Computed values

| crystal | symmetry | functional | remark | V/N [Å^3/atom] | experiment |
|---|---|---|---|---|---|
| tetragonal lithium yttrium tetrafluoride | I4$_{1}$/a | r2SCAN+D3 | - | 11.8 | volume 11.93 Å³/atom (diffraction) |
| triclinic Ta$_{2}$Tl$_{4}$S$_{11}$ | P$\bar{1}$ | RPBE | it relaxed far from the starting structure | 34.9 | volume 25.74 Å³/atom (diffraction) |
| K3NaSn3Se8 | P4/nbm | HSEsol | - | 30.1 | - |
| C15 yttrium dialuminide | - | PBEsol | - | 19.8 | - |
| orthorhombic HgBa$_{2}$S$_{5}$ | Pnma | optB86b-vdW | - | 27.2 | volume 27.67 Å³/atom (293 K, diffraction) |
| 2H-stannic sulfide | - | HSEsol | - | 23.7 | - |
| orthorhombic thallium lead triiodide | Cmcm | r2SCAN0 | - | 42.1 | volume 40.81 Å³/atom (diffraction) |
| ε-iron monosilicide | - | PBE | - | 11.0 | - |
| BeSO4 | I-4 | MACE-MPA-0 (a learned potential that was trained on PBE), at its own relaxed structure and not DFT's | - | 12.4 | volume 11.59 Å³/atom (diffraction) |
| hauerite (MnS2) | Pa-3 | HSE06+D3 | D3 may have made this false | 18.0 | volume 18.76 Å³/atom (diffraction) |
| lacunar spinel Mo$_{4}$GaS$_{8}$ | F$\bar{4}$3m | r2SCAN-L | - | 18.1 | volume 17.77 Å³/atom (diffraction) |
| orthorhombic Mg$_{10}$Si$_{3}$O$_{18}$H$_{4}$ | Pnn2 | PBEsol, at 300 K with vibrations, on the crystal relaxed again in that | - | 9.1 | volume 8.94 Å³/atom (diffraction) |
| zinc orthosilicate-I | - | r2SCAN | - | 12.4 | volume 12.52 Å³/atom (diffraction) |
| monoclinic Ta$_{2}$K$_{3}$AsSe$_{11}$ | Cc | r2SCANh | - | 28.9 | volume 27.78 Å³/atom (diffraction) |
| orthorhombic vanadium oxymonochloride | Pmmn | vdW-DF2 | - | 17.5 | volume 16.44 Å³/atom (diffraction) |
| monoclinic BGSe | Pc | HSE06+D3 | - | 25.3 | volume 26.01 Å³/atom (93 K, diffraction) |